Ca2N2H (C2/c) by DFT (PBEsol) => D(E) averaged from about 0.2 eV below to about 0.2 eV above EF 0.317 states/eV per atom, G_VRH 30.93 GPa, E_VRH 78.24 GPa, polycrystalline Poisson's ratio ν (Hill average) 0.265, longitudinal wave velocity of the polycrystalline aggregate 6.201 km s⁻¹, polycrystalline transverse sound velocity 3.507 km s⁻¹
Ga5P4Sb (Cm) by DFT (r2SCAN) (remark: without LO-TO splitting) => highest-frequency Γ mode without LO–TO splitting 378 1/cm
AgHg2InSe4 (I-42m), (001) plane strained biaxially by -2% by DFT (PBEsol) => average volume per atom 27.8 A^3/atom
ScAlN2 (R3m), +3% biaxial strain in the (0001) plane by DFT-LDA => average volume per atom 12.5 A^3/atom
Y4SnN2S (P-6m2) by PET-MAD-S 1.6 (machine-learned potential) => K0 102 GPa
La2TaNb3Ru6 (I4mm) by DFT (PBEsol) (remark: doubtful: the cell and its end members may not have kept one structure) => alloy formation enthalpy from the P4/mmm parent compounds LaNb2Ru3 and LaTa2Ru3 -0.501 meV atom⁻¹
H6O2ICl (R3m), (0001) plane strained biaxially by -1% by HSE06+D3 (remark: without LO-TO splitting) => highest-frequency Γ mode without LO–TO splitting 3098 1/cm
Ba2AlNbO6 (Fm-3m), [111] axis strained uniaxially by -1.2% by DFT (PBEsol) => average volume per atom 12.4 A^3/atom
ZrSe3 (P2_1/m), (001) plane strained biaxially by -1.5% by r2SCAN+D3(BJ) (remark: without LO-TO splitting) => highest-frequency Γ mode without LO–TO splitting 301 1/cm [lab value: unstrained ZrSe3 (ZrSe3 type, P21/m): highest zone-centre phonon 302 cm⁻¹ (Ag mode, Se-Se pair stretch, Raman)]
chalcopyrite NaPN2 by PET-OMAD-S (machine-learned potential) => average volume per atom 10.8 A^3/atom [lab value: volume 10.78 Å³/atom (diffraction)]
RbLiTeI6 (P312) by HISS => stiffness matrix element C33 9.00 GPa, stiffness matrix element C44 3.90 GPa, polycrystalline Poisson's ratio ν (Hill average) 0.306, longitudinal wave velocity of the polycrystalline aggregate 1.874 km s⁻¹, polycrystalline transverse sound velocity 0.990 km s⁻¹, Debye temperature derived from elastic moduli 91.97 K
LiSr2AsO (P4/mmm) by DFT (r2SCAN) => electron effective mass 0.21 m_e
Li2TlGaTe4 (I-4), -2% uniaxial strain along [001] by DFT (r2SCAN) => unit cell dimension a 6.495 Å, lattice parameter c 12.19 Å, ρ 5.155 g/cm^3, average nearest-neighbor distance ⟨dNN⟩ 2.692 Å, shortest Te nearest-neighbour distance 2.626 Å, distance from tellurium to the furthest atom in its first coordination sphere 2.872 Å
Ga3AlN3As (Pm), +2.4% biaxial (001) strain at constant perpendicular cell length by DFT (PBEsol) (remark: without LO-TO splitting) => highest-frequency Γ mode without LO–TO splitting 577 1/cm
BaAuZn2 (R-3m), in the unit cell of BaPdZn2 by DFT (PBEsol) (remark: without LO-TO splitting) => highest-frequency Γ mode without LO–TO splitting 182 1/cm
Ba2AlO3Cl (P4/nmm) by BEEF-vdW => ΔHf -2.86 eV/atom
RbIrS2 (R-3m) by SOGGA => ΔHf -0.72 eV/atom
CuGa3As2Se2 (P-4m2), at 4.5 GPa by DFT-LDA => average volume per atom 20.6 A^3/atom
CdInSbSe (R3m) by DFT (r2SCAN) => K0 46 GPa
stannite-type CuMn2InSe4, (001) plane strained biaxially by -2.25% by B3LYP (remark: without LO-TO splitting) => highest-frequency Γ mode without LO–TO splitting 215 1/cm
CaTiF6 (Fm-3m) by DFT-LDA => average high-frequency dielectric constant 2.195, static refractive index n(0) averaged over directions 1.482, refractive index difference ne − no 0.000
MgZn2SeTe2 (P3m1) by SCAN0 => computed minimum direct band gap 2.336 eV
SrPb3Se4 (Cmmm), in the unit cell of SrPb3S4 by DFT (r2SCAN) (remark: without LO-TO splitting) => highest-frequency Γ mode without LO–TO splitting 170 1/cm
TiNb2Co (Imm2) by DFT (r2SCAN) => min. optical phonon freq. at Γ (imag. as negative) 137.0 1/cm
CsK2LiCl4 (Cmmm) by DFT (r2SCAN) => average volume per atom 29.6 A^3/atom
InGa4AlNAs5 (Cm), in the unit cell of InGa4AlNP5 by DFT-LDA => computed band gap 0.00 eV
Ag2PbZrS2Se2 (C2) by MGGAC => electron effective mass 0.67 m_e
TiZrSn2As2 (P4mm), in the unit cell of TiZrSn2Sb2 by PET-MAD-S 1.6 (machine-learned potential) => min. optical phonon freq. at Γ (imag. as negative) -32.32 1/cm
TiTa2 (I4/mmm) by hybrid DFT (HSE06) (remark: doubtful: it relaxed to a cell whose proportions differ from the given one's by over 8%) => D(E) averaged from about 0.2 eV below to about 0.2 eV above EF 1.349 states/eV per atom, mean Fermi velocity ⟨vF⟩ 3.846 10⁵ m/s
FePd (I4_1/amd), (001) plane strained biaxially by -0.5% by DFT (r2SCAN) (remark: without LO-TO splitting) => highest-frequency Γ mode without LO–TO splitting 219 1/cm
MgPt2In (I4/mmm), +1.5% biaxial strain in the (001) plane by optB88-vdW => D(E) averaged from about 0.2 eV below to about 0.2 eV above EF 0.458 states/eV per atom, mean Fermi velocity ⟨vF⟩ 6.693 10⁵ m/s, energy relative to the unstrained structure 1.887 meV atom⁻¹, direction-averaged in-plane stress σip (positive for tension) 0.257 GPa
Fe2Ni3Pd (P4/mmm) by DFT (PBEsol) => stiffness matrix element C13 172.0 GPa, stiffness matrix element C33 298.6 GPa, stiffness matrix element C44 124.1 GPa, largest on-site spin moment 2.673 μ_B, polycrystalline Poisson's ratio ν (Hill average) 0.312, longitudinal wave velocity of the polycrystalline aggregate 5.929 km s⁻¹